B4 Ca2 Fe4 N1 O1 (Cmmm) by DFT (PBEsol) => cell volume per atom 10.3 Å^3/atom
Au1 Fr1 S1 (Cmcm) by DFT (r2SCAN) => cell volume per atom 39.5 Å^3/atom
stannite Ag₂CdSnSe₄, +4.5% (110) biaxial strain by GAM => cell volume per atom 32.7 Å^3/atom
C1 N2 Nb1 Ta2 (Ama2) by r2SCAN+rVV10 => cell volume per atom 11.6 Å^3/atom
In1 N6 Sc1 W2 (Pm) by vdW-DF3-opt2 => cell volume per atom 14.1 Å^3/atom
Cu2 Pb1 Te3 (Imm2) by DFT (r2SCAN) => cell volume per atom 29.8 Å^3/atom
Bi1 Cd1 Ga1 Se1 (R3m) by DFT (LDA) => cell volume per atom 29.0 Å^3/atom
Li1 Rh1 Sn1 Zr1 (F-43m) by DFT (PBEsol) => cell volume per atom 16.4 Å^3/atom
Ag1 Au5 In1 (Cm) by DFT (PBEsol) => cell volume per atom 17.5 Å^3/atom
Au1 Ba2 Cu1 O4 (P4/mmm) by hybrid DFT (HSE06) => cell volume per atom 17.1 Å^3/atom
As2 Ba2 Mn1 O2 Zn2 (I4/mmm), -1% (001) biaxial strain by r2SCAN+rVV10 => cell volume per atom 18.8 Å^3/atom
Al2 Ga2 N3 P1 (P3m1), +0.8% (0001) biaxial strain by PET-OMat-S (machine-learned potential) => cell volume per atom 13.2 Å^3/atom
double perovskite Ba₂ScNbO₆ by DFT (r2SCAN) => cell volume per atom 14.0 Å^3/atom
Cu1 Hf1 Ir1 (Cmcm) by DFT (LDA) => cell volume per atom 15.4 Å^3/atom
Pb2 Rb2 S3 (C2/m) by DFT (LDA) => cell volume per atom 29.8 Å^3/atom
Ag3 Au4 (I4/mmm) by DFT (PBEsol) => cell volume per atom 16.8 Å^3/atom
C4 Cr2 Mo1 Si1 (P3m1) by DFT (r2SCAN) => cell volume per atom 11.4 Å^3/atom
Tl2PtBr5Cl (I4mm) by DFT (LDA) => cell volume per atom 26.6 Å^3/atom
Ru5 W1 (P-62m) by WC => cell volume per atom 13.8 Å^3/atom
Cs1 Cu1 Se1 (Cmcm) by DFT (r2SCAN) => cell volume per atom 41.0 Å^3/atom
monoclinic HfO₂ (P2₁/c) by PET-OMAD-S+D3(BJ) (machine-learned potential) => cell volume per atom 11.1 Å^3/atom; vs experimental value: volume = 11.53 Å³/atom (diffraction)
Ta2Al (I4/mmm) by DFT (PBEsol) => cell volume per atom 17.0 Å^3/atom
Ba1 Na2 O2 (P-3m1) by MACE-MPA-0 (machine-learned potential) => cell volume per atom 17.4 Å^3/atom
Ba2HFCl2 (P-4m2) by PET-MAD-S 1.6+D3(BJ) (machine-learned potential) => cell volume per atom 23.0 Å^3/atom
As4 Ga3 In1 (R3m) by DFT (PBEsol) => cell volume per atom 24.0 Å^3/atom
Br6 F3 Lu1 Y2 (C2/m) by SCAN+rVV10 => cell volume per atom 27.7 Å^3/atom
Hf1 Se2 Te2 Zr1 (P-3m1) by HSE06+D3(BJ) => cell volume per atom 25.8 Å^3/atom
BaCaNiSbO6 (F-43m) by PET-OMAD-S (machine-learned potential) => cell volume per atom 12.2 Å^3/atom
Cu4 Nb1 Ru1 (F-43m) by MS-B86bl => cell volume per atom 12.5 Å^3/atom
B2 In1 Se1 Zr4 (P-6m2) by vdW-DF3-opt1 => cell volume per atom 18.3 Å^3/atom
As2 In5 N2 Sb1 (R3m) by PET-OMAD-S (machine-learned potential) => cell volume per atom 23.6 Å^3/atom
Cd1 Mg1 S2 (P4/mmm) by MS-PBEl => cell volume per atom 19.5 Å^3/atom